Calculated properties

crystal & space group & system & functional & remark & result & observed \\
\hline
Cs2CdSnBr2Cl4 & I4/mmm & - & rev-vdW-DF2 & - & volume 34.0 Å^3/atom & - \\
CuZrO₃ & R3 & - & SevenNet-0 (machine-learned potential) & not the ground state; without LO-TO splitting & highest optical phonon frequency at Γ 605 cm^-1 & - \\
Pb₄SnSe₅ & I4/mmm & -2% (001) biaxial strain & RPBE & - & E_strain 9.226 meV atom⁻¹; half-trace of the in-plane stress tensor (compression negative) -2.525 GPa & - \\
BaSi₆N₈ & Imm2 & +0.5% (100) biaxial strain & DFT-PBE & - & electron band mass 1.02 mₑ & - \\
LaLuAl₂O₆ & R32 & +3% (0001) biaxial strain & PBE+D3(BJ) & - & electron band mass 0.40 mₑ & - \\
Ru2CoCu & Pmmm & +1.5% biaxial strain in the (001) plane & MACE-MPA-0 (machine-learned potential) & - & E_strain 5.986 meV atom⁻¹; half-trace of the in-plane stress tensor (compression negative) 4.940 GPa & - \\
BaSrPt₂O₆ & P-6m2 & 2.5 GPa & DFT-r2SCAN & - & volume 14.4 Å^3/atom & - \\
SnSi₂O₆ & C222 & - & DFT-PBEsol & - & volume 16.2 Å^3/atom & - \\
In₂Ga₂SSe₃ & P3m1 & - & PBE+D3(BJ) & - & second-order elastic constant C13 10.88 GPa; second-order elastic constant C33 37.48 GPa; second-order elastic constant C44 8.85 GPa & - \\
Cr4CdSb3O12 & Im-3 & - & DFT-r2SCAN & - & largest local magnetic moment (spin contribution) 2.780 μ_B & - \\
TaNb₃C₂N₂ & C2/m & +4.5% (100) biaxial strain & DFT-PBE & - & unit cell dimension a 10.11 angstrom; lattice parameter b 3.282 angstrom; cell length c 5.709 angstrom; crystal density 9.153 g/cm³; average nearest-neighbor distance 2.235 angstrom; d_min(Nb–first shell) 2.217 angstrom & - \\
Pb₂ZrTiO₆ & P4mm & P4mm atomic arrangement with 33% mixed pairs & PET-OMAD-S (machine-learned potential) & doubtful: it relaxed to a cell whose proportions differ from the given one's by over 8% & volume 13.4 Å^3/atom & - \\
TiSi & Cmmm & +1% (010) biaxial strain & optB86b-vdW & - & lowest zone-centre optic mode frequency (negative when imaginary) 142.1 cm^-1 & - \\
GeSi₃ & R3m & +4.5% (0001) biaxial strain & Tersoff (force field) & without LO-TO splitting & highest optical phonon frequency at Γ 488 cm^-1 & Si0.75Ge0.25 (diamond-type random alloy, Fd-3m): highest zone-centre phonon = 502 cm⁻¹ (film, 300 K, Raman scattering) \\
SnO & - & sheet, +2.4% uniaxial strain in its plane, at right angles to a shortest lattice vector & RPBE & - & E_strain -0.066 meV atom⁻¹; in-plane uniaxial stress (+ tensile, − compressive) -0.020 N/m & - \\
Zr2GaBi & Amm2 & +3% shear strain between [001] and [010] & DFT-PBEsol & - & N(E) within ~0.2 eV of EF 0.367 states/eV per atom; average Fermi velocity 3.618 10⁵ m/s; E_strain 1.816 meV atom⁻¹; shear stress τ 0.915 GPa & - \\
Hf₄MoN₅ & R-3m & - & DFT-PBEsol & - & N(E) within ~0.2 eV of EF 0.390 states/eV per atom & - \\
cubic CsPbF₃ & - & -1.5% strain applied along the [001] axis & DFT-PBEsol & - & volume 22.0 Å^3/atom & unstrained CsPbF3 (Pm-3m): volume = 22.12 Å³/atom (diffraction) \\
Cd2Mn3O8 & C2/m & -1.5% biaxial strain in the (010) plane & DFT (LDA) & - & longest O bond length in the first coordination shell 1.963 angstrom; strain component in the direction normal to (010) 1.247 % & - \\
TiMo & Cmmm & -1.6% strain applied along the [010] axis & SevenNet-l3i5 (machine-learned potential) & without LO-TO splitting & highest optical phonon frequency at Γ 225 cm^-1 & - \\
Y₃GeF₅ & P-62m & - & PET-MAD-S 1.6 (machine-learned potential) & - & lowest zone-centre optic mode frequency (negative when imaginary) 83.83 cm^-1 & - \\
BiSbSeTe₂ & - & atomically thin sheet & PBE+rVV10L & - & theoretical Eg (direct) 1.048 eV & - \\
InFe₂GaO₆ & P-3m1 & spin-unpolarized & PBE+U & - & N(E) within ~0.2 eV of EF 0.325 states/eV per atom & - \\
In₃P₂Sb & F222 & - & HSE06+D3(BJ) & - & theoretical energy band gap 0.69 eV & - \\